Formula & Space group & System & Functional & Remark & V/N [Å^3/atom] & expt. \\
\hline
zinc-blende GaN & - & 4.5 GPa & GFN1-xTB (tight binding) & - & 12 & GaN (P63mc) at ambient pressure: volume 11.52 Å³/atom (diffraction) \\
L12 Fe$_{3}$Ni & Pm-3m, #221 & - & PET-OMat-S (machine-learned potential) & - & 12 & - \\
MgHgSe2 & R3m & - & DFT (LDA) & - & 27 & - \\
LiBiO$_{3}$ & R3c, #161 & - & MACE-MPA-0 (machine-learned potential) & - & 12 & - \\
TiPtCuAl3 & Amm2 & at 6 GPa & DFT-r2SCAN & - & 14 & - \\
BaSrHfSnO6 & F-43m & - & DFT-PBE & - & 14 & - \\
SnCdO$_{2}$ & P4mm, #99 & 4 GPa & rev-vdW-DF2 & - & 15 & - \\
HfSiO$_{4}$ & P-3m1, #164 & - & SevenNet-0 (machine-learned potential) & - & 23 & HfSiO4 (I41/amd): volume 10.73 Å³/atom (diffraction) \\
PtNiGe & Pmn21 & - & PET-OMat-S (machine-learned potential) & - & 14 & - \\
GaB$_{3}$N$_{3}$As & Pmm2, #25 & - & GFN1-xTB (tight binding) & - & 12 & - \\
Sr$_{2}$H$_{2}$ClBr & P4mm, #99 & - & DFT (LDA) & - & 19 & - \\
NaLaHf$_{2}$Se$_{6}$ & Amm2, #38 & - & MACE-MPA-0 (machine-learned potential) & - & 28 & - \\
HfTa$_{2}$NbC$_{4}$ & Pmm2, #25 & - & PET-OMAD-S (machine-learned potential) & - & 11 & - \\
Hf$_{5}$Si$_{3}$ & P6$_{3}$/mcm, #193 & - & PET-OMAD-S (machine-learned potential) & - & 18 & - \\
AgInCuSn & Pm, #6 & - & DFT-PBEsol & - & 19 & - \\
RuAg$_{4}$ & P-1, #2 & - & DFT (LDA) & not the ground state & 16 & - \\
A-type Y2O3 & P-3m1 & - & DFT-r2SCAN & - & 13 & Y2O3 (Ia-3): volume 14.89 Å³/atom (diffraction) \\
YLuTa$_{2}$O$_{8}$ & P2, #3 & (010) biaxial strain, ε = -1.2% & DFT-PBEsol & - & 12 & - \\
CrTi$_{4}$NbN$_{6}$ & P-3m1, #164 & - & DFT-PBEsol & - & 9 & - \\
BiSbSeTe$_{2}$ & R3m, #160 & - & PBE+D3(BJ) & - & 31 & - \\
Ag$_{4}$PdCoSn$_{2}$ & Pm, #6 & - & SevenNet-l3i5 (machine-learned potential) & - & 18 & - \\
RhCo & Pm, #6 & - & PET-OMat-S (machine-learned potential) & - & 13 & - \\
CdHgSeTe & P3m1, #156 & [0001] axis strained uniaxially by -0.5% & DFT-r2SCAN & - & 32 & - \\
Zr$_{3}$P$_{2}$S$_{3}$ & P-62m, #189 & [0001] axis strained uniaxially by -0.5% & DFT-PBE & - & 20 & - \\